First-principles data

Compound; Space group; Case; Theory; Remark; Result; experiment
SrRh4P3; P4/mmm; -; DFT (PBEsol); -; ΔHf -0.94 eV/atom; -
Cs2PtF4Cl2; I4/mmm; -; r2SCAN meta-GGA; -; average electron effective mass 0.90 m0; -
BaPdInAl2; I4mm; -; HSE06 hybrid DFT; -; lowest q = 0 optical phonon frequency ν_opt (minus sign if imaginary) 70.50 cm^-1; -
Hf3CO2; Immm; -2% biaxial strain in the (001) plane; mBEEF; -; N(E) within ~0.2 eV of EF 0.263 states/eV per atom; -
MnPd2In; Fm-3m; at 2.5 GPa; TPSS; -; "N(E) within ~0.2 eV of EF 0.464 states/eV per atom; mean Fermi velocity ⟨vF⟩ 7.209 10⁵ m/s; spin polarisation near the Fermi level -21.88 %; largest local spin magnetic moment μ_spin 3.894 μ_B"; MnPd2In (Fm-3m) at ambient pressure: ordered moment = 4.3 μB (powder, for Mn, neutron diffraction)
Zn2Al; P-3m1; -; r2SCAN-L; doubtful: the k-mesh, or the interpolation on it, may be too coarse; N(E) within ~0.2 eV of EF 0.227 states/eV per atom; -
HfRuIrAl; F-43m; on the lattice of TiRuIrAl; r2SCAN meta-GGA; -; lowest q = 0 optical phonon frequency ν_opt (minus sign if imaginary) 207.3 cm^-1; -
Tl2Pb2S3; C2/m; +2% biaxial strain in the (001) plane, other dimensions held; BEEF-vdW; -; calculated direct band gap 1.086 eV; -
HfTi2C; Cmmm; -; r2SCAN meta-GGA; -; "N(E) within ~0.2 eV of EF 0.714 states/eV per atom; mean Fermi velocity ⟨vF⟩ 3.104 10⁵ m/s; direction-averaged Drude plasma frequency 3.822 eV; ρ0λ averaged over transport directions 12.60 10⁻¹⁶ Ω m²"; -
NiCu2In4; R-3m; +3% biaxial strain in the (0001) plane; HSE06 hybrid DFT; -; "N(E) within ~0.2 eV of EF 0.361 states/eV per atom; avg. in-plane stress (+ = tension) 2.466 GPa"; -
Hf4CN3; Amm2; -; HSE06 hybrid DFT; -; ΔHf -1.07 eV/atom; -
In2Ga2S5Se; C2; -; LAK; doubtful: it includes the strain energy of another functional's geometry; ΔHf -0.68 eV/atom; -
GdIr2Ga2; I4/mmm; +2% uniaxial strain along [001]; PBEsol+U; -; magnetization M 1.45 μB/atom; -
Cr3Si-type Mo3Sn; -; -1.6% biaxial strain in the (110) plane; PET-MAD-S 1.6 (machine-learned potential); -; lowest q = 0 optical phonon frequency ν_opt (minus sign if imaginary) 107.4 cm^-1; -
InMnGaF6; P312; -3% biaxial strain in the (0001) plane; PBEsol+DMFT; -; "largest paramagnetic-state d-shell local moment at long times 4.914 μ_B; largest instantaneous d-electron local moment 4.923 μ_B"; -
CsHS; P21/m; +1% biaxial strain in the (010) plane, other dimensions held; DD-RSH-CAM; -; calculated direct band gap 6.004 eV; -
K2LaYO4; P2/m; -; vdW-DF3-opt2; without LO-TO splitting; maximum zone-center phonon frequency (no LO-TO splitting) 479 cm^-1; -
SiO2; Pbca; -; HSE06 hybrid DFT; -; calculated direct band gap 8.018 eV; SiO2 (P42/mnm): optical gap = 8.75 eV (single crystal, 290 K, optical absorption threshold)
In; Cmcm; -; DFT (PBEsol); without LO-TO splitting; maximum zone-center phonon frequency (no LO-TO splitting) 122 cm^-1; -
LaRhTe; F-43m; -; r2SCAN meta-GGA; -; V/N 25.5 Å³/atom; -
IrSnTe4; C2/m; +4.5% uniaxial strain along [001]; HSE06 hybrid DFT; -; V/N 28.4 Å³/atom; -
NaMgBN2; I-4m2; -; r2SCAN meta-GGA; -; "⟨ε∞⟩ 2.911; orientationally averaged refractive index in the long-wavelength limit 1.706; double refraction (ne − no) 0.203"; -
AgTaCu2; P-6m2; -; r2SCAN meta-GGA; -; "mass density 11.53 g cm⁻³; average nearest-neighbour interatomic distance 2.746 Å; lattice constant a 2.787 Å; length of lattice vector c 8.904 Å; average distance from the Ag site to its 12 nearest neighbors 2.768 Å"; -
Sr2CaSbBr2Cl; P4/mmm; -; r2SCAN+D4; -; static relative permittivity 12.9; -
Sc3Ru2Al; P4/mmm; -; DFT-LDA; -; N(E) within ~0.2 eV of EF 0.517 states/eV per atom; -
chalcopyrite-type ZnSnP2; -; +1.6% uniaxial strain along [001]; PET-OMat-S (machine-learned potential); -; V/N 23.3 Å³/atom; -
InAl2P2Sb; I-4m2; -; DFT (PBEsol); -; V/N 24.8 Å³/atom; -
4H-ZnS; P63mc; at 7.5 GPa; evGW@r2SCAN; -; calculated band gap Eg 4.43 eV; ZnS (4H, P63mc) at ambient pressure: band gap = 3.85 eV
Sc4AsSe3; Cmmm; +3% biaxial strain in the (001) plane; r2SCAN+rVV10; -; V/N 21.0 Å³/atom; -
Sn2SSeTe2; P3m1; -; vdW-DF-cx; -; N(E) within ~0.2 eV of EF 0.354 states/eV per atom; -
V4Nb; R-3m; at 12 GPa; DFT (PBEsol); -; lowest q = 0 optical phonon frequency ν_opt (minus sign if imaginary) 177.0 cm^-1; -
L12 TiRh3; -; +1.5% uniaxial strain along [001]; rMS-RPBEl; -; "N(E) within ~0.2 eV of EF 0.857 states/eV per atom; mean Fermi velocity ⟨vF⟩ 4.161 10⁵ m/s; E_strain 2.250 meV/atom; uniaxial normal stress (compression negative) 3.789 GPa"; -